Formula  Space group  Case  Functional  Remark  Result  measured
Ba2BiScO6  Fm-3m, cubic  -  r²SCAN  -  ΔHf -2.68 eV per atom  -
Cs4Zn5W6O25  R3, rhombohedral  -  r²SCAN  -  ΔHf -2.12 eV per atom  -
Re5PtB  Cmcm, orthorhombic  -  r²SCAN  -  ΔHf -0.09 eV per atom  -
Ni3Ga3Si4  Im-3m, cubic  -  r²SCAN  -  ΔHf -0.25 eV per atom  -
HgZn3O4  I-4m2, tetragonal  -  r²SCAN+rVV10  -  magnetic moment 0.00 μB/atom  -
RuOsSi2  P21, monoclinic  -  r²SCAN  -  rigidity modulus 105 GPa; Young's modulus 273 GPa  -
Ba3PbSn4O12  P4mm, tetragonal  -  LDA  -  bulk modulus B 158 GPa  -
TaS2I2  C2/m, monoclinic  -  r²SCAN  -  rigidity modulus 9 GPa; Young's modulus 23 GPa  -
Ce8ThC9  I4/mmm, tetragonal  -  r²SCAN  -  bulk modulus B 123 GPa  -
InTeI(100) slab  P21/c, monoclinic  -  r²SCAN+rVV10  -  ionization potential 6.35 eV  -
NaPb3SnV3O12  P-3, trigonal  -  HSE06  -  calculated minimum direct band gap 3.41 eV; volumetric mass density 5.55 g/cm³; energy above the convex hull of competing phases 30 meV/atom  -
Ba5BiSc2O7  P4/mmm  -  r²SCAN  -  magnetic moment 0.00 μB/atom  -
CaMnPt6Al2  I4/mmm  (114) surface  r²SCAN  -  specific surface energy 1.42 J m-2  -
La3BiO6  R-3, rhombohedral  -  r²SCAN+rVV10  -  ΔHf -3.09 eV per atom  -
MoHgB  Imma, orthorhombic  -  r²SCAN  -  magnetic moment 0.00 μB/atom  -
Mo3Ga2N  P4132, cubic  -  r²SCAN  -  volumetric mass density 9.28 g/cm³; energy above the convex hull of competing phases 165 meV/atom; atomisation energy per atom 4.74 eV per atom; D(EF) 0.78 per eV per atom  -
Al3SbO7(-241) slab  P-1, triclinic  -  r²SCAN  -  specific surface energy 1.12 J m-2  -
ZrNbC2  I41/amd, tetragonal  -  r²SCAN  -  cell volume per atom 12.1 Å3/atom  -
Hg2ScIn3Sn2S12  C2/m  interstitial Ag  r²SCAN+rVV10  may include the filling of a band  binding energy Eb of one inserted Ag atom 0.06 eV  -
CsC6  R-3m, rhombohedral  -  r²SCAN  -  volumetric mass density 2.79 g/cm³; energy above the convex hull of competing phases 5 meV/atom; atomisation energy per atom 6.70 eV per atom; D(EF) 0.25 per eV per atom  -
MgAl2SnP4  I-4, tetragonal  -  r²SCAN  -  cell volume per atom 22.6 Å3/atom  -
mercury ferrite  Fd-3m, cubic  -  r²SCAN+rVV10  -  cell volume per atom 12.0 Å3/atom  -
Cd2SiS4  I-42m, tetragonal  -  r²SCAN+rVV10  -  ΔHf -0.79 eV per atom  -
LiCaB9(001) slab  C2/m, monoclinic  -  r²SCAN  may be polar  specific surface energy 1.93 J m-2  -
Zr8Rh7Bi8  F-43m  -  r²SCAN  -  ΔHf -0.75 eV per atom  -
IrAg12Au7Zn8  R3m, rhombohedral  -  r²SCAN  -  cell volume per atom 16.4 Å3/atom  -
LSAO  I4mm, tetragonal  vacancy on the oxygen sublattice (V(O))  the study of a defect in DD-RSH-CAM (with r²SCAN's lattice and size correction)  -  donor ionisation energy EC − ED calculated with DD-RSH-CAM 1.18 eV  -
Ce15BiO32  Im-3m, cubic  -  r²SCAN  -  ΔHf -3.53 eV per atom  -
LaPtP(0001) slab  P-6m2, hexagonal  -  r²SCAN  -  specific surface energy 1.47 J m-2  -
LaIr2InN(111) slab  Cmcm, orthorhombic  -  r²SCAN  -  specific surface energy 1.11 J m-2  -
orthorhombic lanthanum chromium oxide  -  -  r²SCAN+U  -  bulk modulus B 185 GPa  bulk modulus = 188 GPa (high-pressure neutron powder diffraction at room temperature)
MoTeSe  Pnnm, orthorhombic  -  r²SCAN+rVV10  -  volumetric mass density 7.21 g/cm³; energy above the convex hull of competing phases 10 meV/atom; atomisation energy per atom 4.26 eV per atom  -